First-principles data

With r2SCAN+rVV10, we obtain for HgAuI3 (Cc) a bulk modulus B0 of 13 GPa.

With r2SCAN meta-GGA, we obtain for Ti4BeB (P4/nbm) a magnetic moment per atom of 0.00 μB per atom.

Calculations on Ba2Ce2Th3O11 (R-3m) with r2SCAN+U yield an atomic volume of 16.4 Å³ per atom.

With r2SCAN+rVV10, we obtain for CaEu2H6 (P-62m) an atomic volume of 12.6 Å³ per atom.

Calculations on CsAgMgSe2 (I-4m2) with HSEsol yield a calculated smallest direct band-gap energy Eg,dir of 2.31 eV, a ρ of 5.11 g/cc and an E_compound − E_competing phases of -17 meV atom⁻¹.

With r2SCAN+rVV10, we obtain for K2IF2 (I4/mmm) a magnetic moment per atom of 0.00 μB per atom.

With HSE06 hybrid DFT, we obtain for Ra2LaReO6 (Fm-3m) a maximum local magnetic moment of 0.89 μ_B, a saturation magnetization of 0.00 T and an energy advantage of parallel spin alignment over the best alternative arrangement of -16 meV per magnetic atom.

Calculations on BaSm2ZnO5 (Pnma) with HSE06 hybrid DFT yield a formation enthalpy of -2.91 eV per atom.

With r2SCAN+U, we obtain for MnCrO3 (P-1) a maximum local magnetic moment of 3.31 μ_B and a saturation magnetization of 0.00 T.

With r2SCAN+U, we obtain for Cr3NbO8 (P2) a ρ of 5.19 g/cc, an E_compound − E_competing phases of 41 meV atom⁻¹ and a total DOS at the Fermi energy of 0.35 per eV per atom.

With r2SCAN meta-GGA, we obtain for ScMgGa (P4/nmm) a maximum local magnetic moment of 0.19 μ_B, a saturation magnetization of 0.07 T, an absolute spin polarisation at the Fermi level of 31 % and an energy advantage of parallel spin alignment over the best alternative arrangement of 20 meV per magnetic atom.

Calculations on CsSr(N3)3 (C2/c) with r2SCAN meta-GGA yield an atomic volume of 16.6 Å³ per atom.

Calculations on Cr2MoO6 (P42/mnm) with r2SCAN+U+rVV10 yield an atomic volume of 10.2 Å³ per atom.

With HSE06 hybrid DFT, we obtain for Li5O(BO3) (P1) a calculated electronic band gap of 6.15 eV.

With r2SCAN meta-GGA, we obtain for Zr2GeH (I4/mcm) a formation enthalpy of -0.83 eV per atom.

With GGA-PBE, we obtain for HfTa2O7 (C2/c) a calculated smallest direct band-gap energy Eg,dir of 3.42 eV.

With r2SCAN meta-GGA, we obtain for CsCl-type MgRh (Pm-3m) a ρ of 7.16 g/cc, an E_coh of 4.04 eV per atom and a total DOS at the Fermi energy of 0.45 per eV per atom.

With r2SCAN meta-GGA, we obtain for LiTi4O5 (I4/m) a formation enthalpy of -2.73 eV per atom.

Calculations on LaVN3 (Pm-3m) with GGA-PBE yield a ρ of 6.49 g/cc, an E_coh of 5.94 eV per atom and a total DOS at the Fermi energy of 0.50 per eV per atom.

Calculations on Ti7B10C2 (P-6m2) with GGA-PBE yield a calculated electronic band gap of 0.00 eV.

Calculations on K2BC3N3 (P-62m) with r2SCAN meta-GGA yield a formation enthalpy of -0.27 eV per atom.

Calculations on Cs3LiBS4 (P-1) with r2SCAN meta-GGA yield a formation enthalpy of -1.21 eV per atom.

With DFT-LDA, we obtain for Ti6InPbN (P4mm) a magnetic moment per atom of 0.00 μB per atom.

Calculations on SrMn2Si2 (I4/mmm) with GGA-PBE yield an atomic volume of 17.8 Å³ per atom.

Calculations on SrP2 (P2_1/c) with HSE06 hybrid DFT yield a calculated electronic band gap of 1.44 eV. In experiments on it, the band gap is 1.3 eV (UV-vis spectroscopy).

With r2SCAN meta-GGA, we obtain for 1T-SnSe2 a r2SCAN-calculated ε_inf of 9.21. Experimentally, it has an electronic permittivity of 9.4 (along c, infrared reflectivity).

With GGA-PBE, we obtain for CdTe (P4/nmm) a formation enthalpy of -0.34 eV per atom. In experiments on CdTe (ZnS type, F-43m), the formation enthalpy is -24.33 kcal/mol (298 K).

Calculations on Au2TeS (Pmn21) with r2SCAN+D4 yield a formation enthalpy of -0.06 eV per atom.

Calculations on KBeGaAs2 (I-4m2) with r2SCAN+rVV10 yield a Debye average elastic wave velocity (vm) of 2.39 km/s, a max. P-wave velocity VP over all directions of 5.35 km/s, a speed of the slowest acoustic mode in its slowest direction of 1.74 km/s, a longitudinal acoustic impedance of the polycrystalline aggregate of 16.7 MRayl and a Cahill minimum thermal conductivity κ_min at 300 K of 0.58 W/(m K).

Calculations on HfOs (Pm-3m) with GGA-PBE yield a ρ of 17.66 g/cc, an E_coh of 8.07 eV per atom and a total DOS at the Fermi energy of 0.15 per eV per atom.

With r2SCANh, we obtain for Cs3AuO (Pm-3m) a calculated electronic band gap of 0.66 eV.

Calculations on MoTeS (Pmma) with a Pourbaix diagram (r2SCAN+D4, with tabulated energies of ions and oxides) yield an atomic fraction lost to dissolution or gas evolution at pH 0 and 0 V (excluding O and H) of 67 % and a PBR based on oxygen-containing solid products (pH 0, 0 V) of 0.0.